CdPSeS2 in C2/m by r²SCAN+D4 (remark: doubtful: it includes the strain energy of another functional's geometry) => energy of formation -0.54 eV/atom
2H-SiC in P63mc, -1.6% uniaxial strain along [1-100] by GGA-PBEsol => volume 10.2 Å³/atom; vs expt.: unstrained SiC (P63mc): volume 10.34 Å³/atom (diffraction)
PtNO2F6 in Cmmm, under 1 GPa by TM => net moment 0.10 μB/atom
Al6PAs5 in P-4m2 by PET-OMat-S (machine-learned potential) => energy of formation -0.50 eV/atom
3C-AlN, -3% (001) biaxial strain by TASK => theoretical smallest direct gap 5.973 eV; vs expt.: AlN (F-43m): smallest direct gap 5.93 eV (film, spectroscopic ellipsometry)
Ti3Co2In3 in P-62m by DFT-LDA (remark: doubtful: it includes the strain energy of another functional's geometry) => energy of formation -0.33 eV/atom
AgGaTe2 in I-42d, -3% biaxial strain in the (110) plane by DFT-LDA => theoretical smallest direct gap 0.387 eV; vs expt.: unstrained AgGaTe2 (chalcopyrite, I-42d): band gap 1.35 eV
RbAuS2 in P4/mbm by r2SCAN meta-GGA => energy of formation -0.73 eV/atom